{"compound": "SrCa", "space_group": "Pmma", "method": "RPBE", "calculated bandgap energy [eV]": 0.0}
{"compound": "Nb2WCrN2", "space_group": "P4mm", "method": "r²SCAN", "DOS within ~0.2 eV of EF [states/eV per atom]": 0.312}
{"compound": "GaAl5As6", "space_group": "Cm", "method": "GGA-PBE", "enthalpy of formation [eV per atom]": -0.5}
{"compound": "B2 AgCd", "system": "(110) facet, thickness t = 9.4 Å", "method": "r²SCAN", "surface energy σ [J/m²]": 0.8}
{"compound": "NiAl4", "space_group": "R-3m", "system": "(10-11) surface, 7.3 Å film", "method": "DFT-LDA", "work function [eV]": 4.3}
{"compound": "Nb3Te4", "space_group": "P63/m", "method": "GGA-PBEsol", "average volume per atom [A^3/atom]": 25, "lab value": "volume 25.69 Å³/atom (diffraction)"}
{"compound": "Fe2N", "space_group": "Pbcn", "method": "GGA-PBEsol", "DOS within ~0.4 eV of EF [states/eV per atom]": 0.997, "spin polarization around the Fermi energy [%]": -50.82, "maximum spin magnetic moment on a single atom [μB]": 1.545, "lab value": "ordered moment 0.06 μB (for Fe, average moment per Fe)"}
{"compound": "Ag6AsNO8", "space_group": "P23", "method": "PBE+D3", "remark": "doubtful: it includes the strain energy of another functional's geometry", "enthalpy of formation [eV per atom]": -0.3}